ScAsS(100) in P4/nmm, 10.9 Å film by PBEsol → conduction band minimum below the vacuum level 4.47 eV
RbCl2F(110) in P4/mmm, 11.2 Å film by PBEsol → conduction band minimum below the vacuum level 3.79 eV
In5AsSb4(100) in I-4, 10.2 Å film by HISS+SOC (remark: doubtful: the cells may differ in a second way, such as a distortion that only some of them made, so their differences needn't come from the stated change) → conduction band minimum below the vacuum level 3.90 eV
Mg3MnO4(100) in I4/mmm, 8.5 Å film by BEEF-vdW (remark: not the ground state) → conduction band minimum below the vacuum level 2.47 eV
ScSeCl in Pmmn, sheet, 1 layer by r2SCAN → conduction band minimum below the vacuum level 4.51 eV
Hf4TiSSe9, isolated sheet by PBEsol+SOC → conduction band minimum below the vacuum level 5.17 eV
LuH2Br in R-3m, isolated sheet, 2 layers by BEEF-vdW → conduction band minimum below the vacuum level 3.39 eV
Ag2PbMnCl6(11-20) in R-3, 13.3 Å film by PBEsol → conduction band minimum below the vacuum level 4.10 eV
vacancy-ordered double perovskite cesium hexabromostannate(111) in Fm-3m, 18.7 Å film by LDA → conduction band minimum below the vacuum level 5.05 eV
Mo2SeS3 in Pm, isolated sheet, 3 layers by r²SCAN+rVV10 (remark: doubtful) → conduction band minimum below the vacuum level 4.97 eV
Mg2HgZnS4 in I-42m, (100) surface, 14.2 Å film by HSE06 → conduction band minimum below the vacuum level 3.67 eV
bismuth selenoiodide(010) in Pnma, 8.5 Å film by r2SCAN → conduction band minimum below the vacuum level 3.92 eV [observed: BiSeI (Pnma): electron affinity = 4.1 eV (film, UPS ionisation energy minus the measured optical gap)]